First-principles data

Task: estimate the r²SCAN result for LaScPd2Sn2 (P-3m1).
Answer: atomic volume 23 Å³ per atom

Q: What does r²SCAN give for Ba2Pd6SbAs (R-3m)?
A: The atomic volume is 23 Å³ per atom.

Task: estimate the r²SCAN result for Ru2Si (Fd-3m).
Answer: atomic volume 13 Å³ per atom

Q: What does r2SCAN+rVV10 give for Ag2SnTe3 (Cmc21)?
A: The atomic volume is 33 Å³ per atom.

Q: What does r2SCAN+U give for CuFeAsO6 (C2/c)?
A: The atomic volume is 10 Å³ per atom.

Q: What does r2SCAN+rVV10 give for AcThTe6 (Amm2)?
A: The atomic volume is 33 Å³ per atom.

Task: estimate the r²SCAN result for AgGa8Al6 (P-3).
Answer: atomic volume 18 Å³ per atom

Task: estimate the r²SCAN result for CsCdZnF6 (Imma).
Answer: atomic volume 17 Å³ per atom

Task: estimate the r²SCAN result for Y2ZrIn3 (P4/mmm).
Answer: atomic volume 25 Å³ per atom

Task: estimate the r²SCAN result for HfZrPt2Cu2In2 (P-4m2).
Answer: atomic volume 17 Å³ per atom

Task: estimate the r2SCAN+rVV10 result for TlAgTeBr6 (P312).
Answer: atomic volume 34 Å³ per atom

Q: What does r²SCAN give for Mg5Ge3 (I4/mcm)?
A: The atomic volume is 20 Å³ per atom.

Task: estimate the r2SCAN+rVV10 result for C13H17NO2S (P-1).
Answer: atomic volume 9 Å³ per atom

Q: What does r²SCAN give for V3S (P42/nbc)?
A: The atomic volume is 12 Å³ per atom.
As measured, V3S (I-42m) has a volume of 12.86 Å³/atom (diffraction).

Task: estimate the r2SCAN+rVV10 result for NdSm3S6 (P21/m).
Answer: atomic volume 25 Å³ per atom

Q: What does r2SCAN+rVV10 give for CsICl3 (I4/mmm)?
A: The atomic volume is 39 Å³ per atom.